Fe₃CoNi in Fmm2 (-1.2% (100) biaxial strain) was studied in PBEsol, where its lattice constant a equals 2.897 Å, its lattice constant b equals 3.881 Å, its lattice constant c equals 19.32 Å, its density equals 8.722 g/cm³, its mean distance to the nearest neighbour equals 2.407 Å and its shortest distance from Co to its first shell of neighbours equals 2.411 Å.
Within PET-OMat-S (machine-learned potential), GeSi2C2Sn in Cm (+0.75% biaxial strain in the (100) plane) is found to have a volume of 16 Å³/atom.
MgCdZn₂S₄ in Pm was studied in PBE (remark: without LO-TO splitting), where its highest zone-center phonon frequency equals 343 cm-1.
TiGe₂O₆ in C2 was studied in r2SCAN, where its volume equals 15 Å³/atom.
Within PBEsol, ScNbMo2 in P2/m is found to have a lattice constant a of 2.796 Å, a lattice constant b of 4.451 Å, a lattice constant c of 5.463 Å, a density of 8.142 g/cm³, a mean distance to the nearest neighbour of 2.740 Å and a β of the conventional cell of 98.40 °.
When Ge0.25Si0.75 (diamond-type random alloy, Fd-3m) is measured, the highest zone-centre phonon is 502 cm⁻¹ (film, 300 K, Raman scattering). Within Tersoff (force field), ordered Ge₀.₂₅Si₀.₇₅ in P3m1 (+1.2% (0001) biaxial strain) (remark: without LO-TO splitting) is found to have a highest zone-center phonon frequency of 505 cm-1.
bcc metallic silver was studied in r2SCAN, where its mean Fermi velocity equals 14.47 10⁵ m/s, its elastic constant C11 equals 93.50 GPa, its elastic constant C12 equals 102.6 GPa and its elastic constant C44 equals 56.50 GPa.
As measured, WO3 (P21/c) has a smallest direct gap of 3.5 eV (direct optical gap, photoelectrochemical). WO₃ (tungstic oxide) in Pbca was studied in TPSS, where its calculated smallest direct gap equals 1.567 eV.